{"formula": "Cs3I2Cl3", "sg": "P4/mmm", "xc": "r2SCAN", "crystallographic density Dx [g/cm3]": 3.36, "E_hull (compound itself excluded from the hull) [meV atom⁻¹]": 13, "cohesive energy of the solid [eV per atom]": 2.75}
{"formula": "CsFeO₂", "sg": "No. 46", "xc": "r²SCAN+U", "cell volume per atom [A^3/atom]": 19}
{"formula": "Cs₃Ba₆Ge₂Cl₇", "sg": "No. 162", "xc": "r²SCAN+rVV10", "crystallographic density Dx [g/cm3]": 3.95, "E_hull (compound itself excluded from the hull) [meV atom⁻¹]": 39, "cohesive energy of the solid [eV per atom]": 3.81}
{"formula": "AgPaF₆", "sg": "No. 166", "xc": "r2SCAN", "cell volume per atom [A^3/atom]": 16}
{"formula": "scheelite-type rubidium perrhenate", "xc": "r2SCAN", "cell volume per atom [A^3/atom]": 19}
{"formula": "filled skutterudite LaFe₄As₁₂", "sg": "No. 204", "observed": "saturation moment per atom 0.0071 μB (filled skutterudite, polycrystal)", "xc": "r2SCAN", "magnetic moment [μB per atom]": 0.1}
{"formula": "BeCN₂", "sg": "No. 119", "xc": "r²SCAN+rVV10", "crystallographic density Dx [g/cm3]": 2.17, "E_hull (compound itself excluded from the hull) [meV atom⁻¹]": 73, "cohesive energy of the solid [eV per atom]": 5.87}
{"formula": "LaRh₄Te", "sg": "No. 187", "xc": "r2SCAN", "crystallographic density Dx [g/cm3]": 9.96, "E_hull (compound itself excluded from the hull) [meV atom⁻¹]": 175, "cohesive energy of the solid [eV per atom]": 5.13, "N(EF) [per eV per atom]": 1.21}
{"formula": "inverse trirutile V₂WO₆", "observed": "volume 10.55 Å³/atom (diffraction)", "xc": "PBE", "cell volume per atom [A^3/atom]": 11}
{"formula": "Li₂NiAlO₄", "sg": "No. 15", "xc": "r²SCAN+U", "crystallographic density Dx [g/cm3]": 4.18, "E_hull (compound itself excluded from the hull) [meV atom⁻¹]": 3}
{"formula": "Fe₃ZrN₄", "sg": "No. 221", "xc": "r2SCAN", "crystallographic density Dx [g/cm3]": 6.35, "E_hull (compound itself excluded from the hull) [meV atom⁻¹]": 158, "cohesive energy of the solid [eV per atom]": 5.32, "N(EF) [per eV per atom]": 0.52}
{"formula": "BaBeAsH", "sg": "P3m1", "xc": "PBE", "enthalpy of formation [eV per atom]": -0.7}
{"formula": "KIrS₂", "sg": "No. 194", "xc": "r²SCAN+rVV10", "calculated energy gap [eV]": 1.4}
{"formula": "CuTa₂WS₆", "sg": "No. 182", "xc": "PBE", "magnetic moment [μB per atom]": 0.0}
{"formula": "Pb2TeS", "sg": "R-3m", "xc": "PBE", "magnetic moment [μB per atom]": 0.0}
{"formula": "CrCuAlSi", "sg": "No. 129", "xc": "r2SCAN", "crystallographic density Dx [g/cm3]": 5.70, "E_hull (compound itself excluded from the hull) [meV atom⁻¹]": 136, "cohesive energy of the solid [eV per atom]": 4.02}
{"formula": "CeIr4Os3O12", "sg": "P-1", "xc": "r²SCAN+U", "remark": "the magnetic order is undecided", "magnetic moment [μB per atom]": 0.2}
{"formula": "TlSrPbTaO₆", "sg": "No. 146", "xc": "HSE06", "calculated energy gap [eV]": 1.5}
{"formula": "potassium monofluorocarbonate (KCO₂F)", "sg": "No. 62", "xc": "PBE0", "calculated energy gap [eV]": 7.9}
{"formula": "KFeTe₂", "sg": "No. 119", "xc": "r²SCAN linear response, Monte Carlo", "AFM transition temperature T_N from linear-response Jij [K]": 423}
{"formula": "CaLaMnO₄", "sg": "No. 129", "xc": "r²SCAN+U+rVV10", "magnetic moment [μB per atom]": 0.0}
{"formula": "CsVS₂", "sg": "No. 2", "xc": "r²SCAN+rVV10", "crystallographic density Dx [g/cm3]": 3.45, "E_hull (compound itself excluded from the hull) [meV atom⁻¹]": 57, "cohesive energy of the solid [eV per atom]": 4.32}
{"formula": "FeCo₂Ir₂", "sg": "No. 166", "xc": "r2SCAN", "maximum atomic magnetic moment μ_max [Bohr magnetons]": 3.00, "μ_0M_s [T]": 0.18, "magnitude of the spin polarisation of the Fermi-level density of states [%]": 27, "lowest energy among non-FM spin configurations, referenced to FM [meV per magnetic atom]": -26}
{"formula": "Mg2GeTeBr4", "sg": "P-3m1", "xc": "r2SCAN", "enthalpy of formation [eV per atom]": -1.3}